1. MgZn3S2Te2 in R3m: r²SCANh computed direct band gap 1.511 eV
2. Cs2PtI6 (cesium hexaiodoplatinate) in Fm-3m, +1.5% biaxial strain in the (111) plane, other dimensions held: PBEsol computed direct band gap 0.482 eV; vs observed: unstrained Cs2PtI6 (Fm-3m): optical gap 1.3 eV (powder, UV-vis-NIR with integrating sphere)
3. KNaZn3O4 in Cm: HSE06 computed direct band gap 2.830 eV
4. P (phosphorus) in R-3m: HSE06+D3 computed direct band gap 4.088 eV, hole effective mass (harmonic mean over directions) 1.572 m_e; vs observed: P (black phosphorus, Cmce): band gap 0.3 eV (direct); P (black phosphorus, orthorhombic, Cmce): hole mass 0.238 m_e (single crystal, cyclotron mass in the a-c plane, field along b)
5. Li2MoTe4 in I-42m, at 1 GPa: HSE06 computed direct band gap 1.067 eV
6. MgBi2O4 in C2/m, at 6 GPa: HSE06 computed direct band gap 3.330 eV, hole effective mass (harmonic mean over directions) 0.832 m_e
7. CsHTe in P21/m, at 0.5 GPa: HSE06 computed direct band gap 2.816 eV
8. Ag2SnSiTe4 in P1: HSE06 computed direct band gap 0.737 eV
9. In8AsP3Sb4 in C2: HSE06 computed direct band gap 0.593 eV
10. C10H4O2Se4 in P-1, on the lattice of C10H4O2S4: HSE06+D3 computed direct band gap 1.300 eV, hole effective mass (harmonic mean over directions) 1.986 m_e
11. Si2N2O (disilicon dinitride oxide) in Cmc2_1: r²SCAN+D4 computed direct band gap 5.601 eV
12. chalcopyrite AgAlS2 in I-42d, -1% biaxial strain in the (100) plane: HSE06 computed direct band gap 3.209 eV, elastic strain energy 0.510 meV/atom, average in-plane stress (tensile positive) -0.724 GPa; vs observed: unstrained AgAlS2 (I-42d): band gap 3.13 eV (single crystal, room-temperature gap)
13. In3Ga2P2As3 in Imm2: TPSSh computed direct band gap 0.828 eV
14. Hf3ZrO8 in P-4m2, -1% biaxial strain in the (001) plane: vdW-DF-C09 computed direct band gap 4.368 eV
15. Sr2Se3 in P-1: r2SCAN computed direct band gap 1.381 eV
16. alpha-silver antimony sulfide in C2/c: PBEsol computed direct band gap 1.172 eV; vs observed: band gap 1.7 eV (miargyrite)